Simulation summary

| Formula | Symmetry | System | Functional | Remark | Result | experiment |
|---|---|---|---|---|---|---|
| Hf3InN4 | Pm-3m | - | PET-OMAD-S (machine-learned potential) | - | volume 11.8 Å³/atom | - |
| TaNbO5 | Pm | - | r2SCAN meta-GGA | - | calculated band gap 2.12 eV | - |
| cubic perovskite BZO | - | under biaxial strain of -3% in the (001) plane | rigid-ion Morse (force field) | - | energy relative to the unstrained cell 39.75 meV/atom; mean in-plane stress, positive in tension -15.54 GPa | - |
| Na3BN2 | P21/c | under biaxial strain of -1.6% in the (100) plane | PET-OMat-S (machine-learned potential) | - | volume 13.8 Å³/atom | unstrained Na3BN2 (P21/c): volume = 13.87 Å³/atom (diffraction) |
| Fe3GaBi | R-3m | +1.6% biaxial strain in the (0001) plane, other dimensions held | DFT (PBE) | - | net magnetic moment 1.31 μB/atom | - |
| MgGa5P4 | R3m | - | SevenNet-0 (machine-learned potential) | without LO-TO splitting | highest zone-center phonon frequency 332 cm-1 | - |
| B5N3As2 | R3m | - | GFN1-xTB (tight binding) | - | density of states within about 0.2 eV of the Fermi level 0.023 states/eV per atom | - |
| GeHfO4 | Cmmm | - | revPBE | - | hole mass (harmonic mean over directions) 1.779 m_e; shear modulus (Hill average) 101.8 GPa; Young's modulus (Hill average) 259.1 GPa; Poisson's ratio (Hill average) 0.273; longitudinal speed of sound in a polycrystal 6.595 km/s | - |